Simulation summary

When the (11-20) face of BaNi2Ge in R-3m, rhombohedral (8.2 Å film) is calculated with HSE06 (remark: doubtful), the electronic density of states near the Fermi level (within about 0.2 eV) is 0.580 states/eV per atom.
We ran SevenNet-0 (machine-learned potential) on Ti3Co8Al in Pmmm, orthorhombic and found that its volume is 11.9 Å³ per atom.
We ran PBEsol on an Ag atom occupying a vanadium lattice site (6-fold site) in V3B2 in P4/mbm, tetragonal (1 in 18) and found that its electronic density of states near the Fermi level (within about 0.4 eV) is 0.453 states/eV per atom.
We ran PBEsol on UCuPO in P4/nmm, tetragonal and found that its lattice parameter a is 3.700 Å and its lattice constant c is 8.141 Å. Experiment gives it a = 3.793 Å.
When Mg3VRh4 in R-3m, rhombohedral is calculated with r2SCAN, the ΔHf is -0.54 eV atom⁻¹.
When the (10-10) surface of Mo3Co3Al2 in R32 (8.0 Å film) is calculated with r2SCAN, the work function Φ is 4.49 eV.
When neutral Sc on the vanadium site in ScV2B6 in P6/mmm, hexagonal (27-atom cell) is calculated with r2SCAN, the mean outward displacement of first-shell atoms from the defect site is 0.033 Å and the maximum atomic displacement in the host lattice is 0.038 Å.
We ran PBE0 on CsRbPtBi2 in Cmcm, orthorhombic and found that its calculated VBM–CBM gap is 1.60 eV.